Computed values

RuAl2 (Fddd) / PET-OMAD-S (machine-learned potential) / elastic Debye temperature 541.5 K; vs lab value: Debye temperature 520 K (orthorhombic TiSi2 type, ceramic, from elastic constants, ultrasonic pulse echo)
Al<sub>5</sub>NbTi<sub>2</sub> (Pmmm) / DFT (PBEsol) / elastic Debye temperature 584.0 K
NbMoSi4 (C2/m) / DFT (PBEsol) / elastic Debye temperature 695.5 K
CdMgSrH<sub>6</sub> (P312) / PET-OMat-S+D3(BJ) (machine-learned potential) / elastic Debye temperature 327.9 K